Calculated properties

When anatase-type zirconium dioxide (space group I4_1/amd) (-3% (110) biaxial strain, out-of-plane dimension fixed) is calculated with PET-MAD-S 1.6+D3(BJ) (machine-learned potential), the ΔE vs. the undeformed cell is 31.36 meV/atom and the average in-plane stress (tensile positive) is -12.41 GPa.
When a sheet of MoSSe is calculated with rSCAN, the harmonic average of the effective mass of holes over crystal directions is 3.695 m_e.
We ran PBE+U on La3V5SnO14 (space group C2) and found that its atomic volume is 14.1 A^3/atom.
We ran PBE+D3(BJ) on InGaAl2N4 (space group I-42m) (under +6.75% shear between [100] and [001]) and found that its calculated energy band gap is 1.74 eV.
In experiments on HAlO2 (Pmn21) at ambient pressure, the volume is 7.05 Å³/atom (diffraction). We ran PET-OMAD-S (machine-learned potential) on HAlO2 (space group Pmn21) (at 2.5 GPa) and found that its atomic volume is 6.9 A^3/atom.
When a sheet of BiSbSe3 is calculated with MACE-MPA-0+D3(BJ) (machine-learned potential) (remark: without LO-TO splitting), the highest phonon wavenumber at q = 0 (without LO–TO splitting) is 222 cm⁻¹.
When TbAg2Ga (space group Fm-3m) (-1.6% uniaxial strain along [001]) is calculated with DFT-PBEsol, the atomic volume is 19.1 A^3/atom.
We ran DFT (LDA) on Sn2TeS (space group P4/mmm) (remark: without LO-TO splitting) and found that its highest phonon wavenumber at q = 0 (without LO–TO splitting) is 106 cm⁻¹.
Experiment gives unstrained Cu2O (Pn-3m) a band gap of 2.1 eV (direct). We ran PBE0 on cuprite (copper(I) oxide) (+2.4% (110) biaxial strain, out-of-plane dimension fixed) and found that its calculated energy band gap is 2.70 eV.
When TiV3O8 (space group P2/m) is calculated with revTPSS, the calculated energy band gap is 0.00 eV.
When Ge2Au2Te5 (space group P-3m1) is calculated with rev-vdW-DF2 (remark: doubtful), the density of states N(E) averaged over approximately EF ± 0.2 eV is 0.406 states/eV per atom.
We ran DFT-PBE on CoPb3Sb (space group P4_2/mnm) and found that its length of lattice vector a is 11.38 Å and its unit-cell parameter c is 3.999 Å.
When NaCl-type cadmium selenide is calculated with DFT-PBE, the average electron speed at the Fermi level is 4.319 10⁵ m/s.
We ran DFT-r2SCAN on AgCuCl2 (space group P3m1) (+3.6% (0001) biaxial strain, out-of-plane dimension fixed) and found that its electron effective mass is 0.28 m_e.
Measurements on BiI (C2/m) find a formation enthalpy of -13.33 kcal/mol, or -0.289 eV/atom (298 K). We ran DFT-PBE on BiI (bismuth monoiodide) (space group Pm-3m) (remark: doubtful: it includes the strain energy of another functional's geometry) and found that its heat of formation is 0.18 eV per atom.
Experimentally, unstrained CuRh2O4 (I41/amd) has a volume of 10.76 Å³/atom (295 K, diffraction). We ran MACE-MPA-0 (machine-learned potential) on cubic CuRh2O4 (ε_biax = -0.5% in the (001) plane) and found that its atomic volume is 11.4 A^3/atom.
In the lab, ZnS (F-43m) shows a shear modulus of 31.5 GPa (sphalerite, 298 K, isotropic average), a Young's modulus of 74.5 GPa (zinc blende), a C11 of 102 GPa (cubic), a C12 of 65.3 GPa (cubic, 293 K) and a C44 of 44.83 GPa (zinc blende). When zinc-blende ZnS (space group F-43m) is calculated with DFT (LDA), the isotropic shear modulus μ (Hill approximation) is 35.38 GPa, the Young's modulus (Voigt–Reuss–Hill average) is 92.79 GPa, the C11 is 111.6 GPa, the C12 is 67.17 GPa and the C44 is 48.33 GPa.
When BeLa2Sb2Te (space group P-6m2) (at 6 GPa) is calculated with DFT-r2SCAN, the atomic volume is 34.2 A^3/atom.
When InGaO3 II (uniaxially strained by +1.5% along [0001], zero transverse strain) is calculated with DFT-PBEsol, the average nearest-neighbor distance ⟨dNN⟩ is 2.004 Å, the shortest center-to-vertex distance in the In coordination polyhedron is 2.201 Å and the first-shell In bond distance (max.) is 2.201 Å.
When PtNi3Si4 (space group Pm) (ε_biax = +1% in the (001) plane) is calculated with DFT-PBEsol, the length of lattice vector a is 5.282 Å, the lattice parameter b is 3.442 Å, the unit-cell parameter c is 5.629 Å, the density ρ is 7.844 g/cc, the average nearest-neighbor distance ⟨dNN⟩ is 2.308 Å and the shortest center-to-vertex distance in the Ni coordination polyhedron is 2.249 Å.
When a sheet of ordered TiS1.5Se0.5 (εxx = +2%, other strain components zero, x ∥ shortest lattice vector) is calculated with MACE-MPA-0 (machine-learned potential), the ΔE vs. the undeformed cell is 3.242 meV/atom and the uniaxial stress (tension positive) is 1.551 N/m.
We ran DFT-PBEsol on TaSbO5 (space group I4mm) (external pressure of 2.5 GPa) and found that its length of lattice vector a is 5.270 Å, its unit-cell parameter c is 9.095 Å, its density ρ is 5.031 g/cc, its average nearest-neighbor distance ⟨dNN⟩ is 1.883 Å, its shortest center-to-vertex distance in the O coordination polyhedron is 1.842 Å and its first-shell O bond distance (max.) is 1.914 Å.
When TiTa8AlC6 (space group P-6m2) (under uniaxial strain of -3% in the [11-20] direction) is calculated with DFT-PBE, the unit-cell parameter c is 24.86 Å, the density ρ is 12.84 g/cc, the first-shell Ti bond distance (max.) is 3.127 Å and the mean ε_trans is 0.789 %.
When Zr2CoNiSi4 (space group Pm) (+1.5% (001) biaxial strain, out-of-plane dimension fixed) is calculated with DFT (LDA), the density of states N(E) averaged over approximately EF ± 0.2 eV is 0.356 states/eV per atom.
We ran DFT-PBEsol on LiSrTiH6 (space group F-43m) and found that its length of lattice vector a is 7.574 Å, its density ρ is 2.269 g/cc, its average nearest-neighbor distance ⟨dNN⟩ is 1.952 Å, its shortest center-to-vertex distance in the Li coordination polyhedron is 1.937 Å and its first-shell Li bond distance (max.) is 1.937 Å.
We ran DFT-PBE on LiBeP (space group P4/nmm) (ε_biax = +0.5% in the (001) plane) (remark: without LO-TO splitting) and found that its highest phonon wavenumber at q = 0 (without LO–TO splitting) is 615 cm⁻¹.
When VNbO4 (space group Cmmm) (ferromagnetic (001) planes stacked antiferromagnetically) is calculated with DFT-PBEsol, the maximum local spin moment is 1.031 μB and the total energy referenced to the ferromagnetically initialised calculation is 99.74 meV per V atom.
When ordered ZrS0.5Se1.5 (space group P-3m1) (P-3m1-type order, 25% pairs of dissimilar atoms) is calculated with MACE-MPA-0 (machine-learned potential) (remark: doubtful: it includes the strain energy of another functional's geometry), the energy relative to the ordered P3m1 structure is -0.042 meV/atom.
When NaCoF4 (space group Cmmm) is calculated with DFT-PBEsol, the maximum local spin moment is 3.090 μB.
When HgTiO3 (space group Imma) is calculated with DFT (LDA), the harmonic average of the effective mass of holes over crystal directions is 2.069 m_e.
When SnH2 (space group Fm-3m) is calculated with DFT-PBE, the density ρ is 5.136 g/cc, the average nearest-neighbor distance ⟨dNN⟩ is 2.332 Å, the length of lattice vector a is 5.385 Å and the average distance from the Sn site to its 8 nearest neighbors is 2.332 Å.
When AgCuO (space group Cmcm) (ε_biax = -1.5% in the (100) plane) is calculated with DFT-PBEsol, the length of lattice vector a is 4.701 Å, the lattice parameter b is 5.778 Å, the unit-cell parameter c is 5.764 Å, the density ρ is 7.952 g/cc, the average nearest-neighbor distance ⟨dNN⟩ is 1.989 Å and the shortest center-to-vertex distance in the O coordination polyhedron is 1.820 Å.